CaPd₃Se₄ in Pm3̄n
functional: r2SCAN, at 300 K with vibrations
V(300 K) from r2SCAN with phonon contributions: 21.58 Å³/atom

aluminum diboride in P6/mmm
functional: r2SCAN, at 300 K with vibrations
V(300 K) from r2SCAN with phonon contributions: 8.61 Å³/atom

ordered Hf₀.₅Zr₀.₅Cu in P4mm
functional: r2SCAN, at 300 K with vibrations
V(300 K) from r2SCAN with phonon contributions: 17.16 Å³/atom

CdMn₄S₅ in I4/m
functional: r2SCAN, at 300 K with vibrations
V(300 K) from r2SCAN with phonon contributions: 18.26 Å³/atom

ZnBe2Te3 in Cmc21
functional: r2SCAN, at 300 K with vibrations
V(300 K) from r2SCAN with phonon contributions: 24.75 Å³/atom

rutile hafnium oxide
functional: r2SCAN, at 300 K with vibrations
V(300 K) from r2SCAN with phonon contributions: 12.64 Å³/atom
measured: HfO2 (P21/c): volume 11.53 Å³/atom (diffraction)

Fe₁₆Ga₇Sc₆ in Fm3̄m
functional: r2SCAN, at 300 K with vibrations
V(300 K) from r2SCAN with phonon contributions: 14.96 Å³/atom

V3Cr3C in Fd-3m
functional: r2SCAN, at 300 K with vibrations
V(300 K) from r2SCAN with phonon contributions: 11.53 Å³/atom

LaSbSiO6 in P-31c
functional: r2SCAN, at 300 K with vibrations
V(300 K) from r2SCAN with phonon contributions: 12.73 Å³/atom

D011 nickel trialuminide
functional: r2SCAN, at 300 K with vibrations
V(300 K) from r2SCAN with phonon contributions: 14.51 Å³/atom

AuAlO2 in R-3m
functional: r2SCAN, at 300 K with vibrations
V(300 K) from r2SCAN with phonon contributions: 11.26 Å³/atom

thorium dicarbide in I4/mmm
functional: r2SCAN, at 300 K with vibrations
V(300 K) from r2SCAN with phonon contributions: 15.56 Å³/atom
measured: ThC2 (C2/c): volume 14.69 Å³/atom (diffraction)

AlAsSi₂ in P3m1
functional: r2SCAN, at 300 K with vibrations
V(300 K) from r2SCAN with phonon contributions: 21.63 Å³/atom

copper germanide in I4/mmm
functional: r2SCAN, at 300 K with vibrations
V(300 K) from r2SCAN with phonon contributions: 12.61 Å³/atom

CRu₂Ta₄ in Fd3̄m
functional: r2SCAN, at 300 K with vibrations
V(300 K) from r2SCAN with phonon contributions: 15.10 Å³/atom

BaLa4Si3O13 in P63
functional: r2SCAN, at 300 K with vibrations
V(300 K) from r2SCAN with phonon contributions: 14.62 Å³/atom